Computed values

1. PtGa (Pm-3m), (110) surface: DFT (r2SCAN) workfunction 4.81 eV
2. strontium cyanamide (SrCN2) (I4/mcm, tetragonal), compare: structure: DFT (PBE) volume per atom (PBE) 14.30 Å³ per atom, formation energy (DFT-PBE) -0.773 eV atom⁻¹; vs measured: SrCN2 (R-3m): volume = 17.12 Å³/atom (293 K, diffraction); SrCN2 (phase not stated): formation enthalpy = -72.5 kcal/mol (298 K)
3. LiIr3 (P-3m1, trigonal): r²SCAN+rVV10 net magnetic moment μ 0.00 μB/atom
4. Ge_(1−x)Si_x (x = 30%) doped with 10^19.5 cm⁻³ Ga and grown at 900 °C: VASP (PBEsol) (remark: in holes, at the solubility limit) log10 of the doping limit in cm⁻³ 20.84
5. SrRuP (P4/nmm, tetragonal): r²SCAN+rVV10 heat of formation -0.94 eV atom⁻¹
6. Cs2NaSbCl6 double perovskite (Fm-3m, cubic): r²SCAN+rVV10 V/N 30.4 Å³ per atom
7. YRuSi2 (P21/m, monoclinic): DFT (r2SCAN) net magnetic moment μ 0.00 μB/atom
8. Sn in Si(001) (strain +3%, Δμ_Bi = −0.99 eV): DFT (r2SCAN) Δμ at which the surface clears -1.06 eV, mean surface stress τ -0.143 N/m, distance to the nearest boundary in the phase diagram 0.074 eV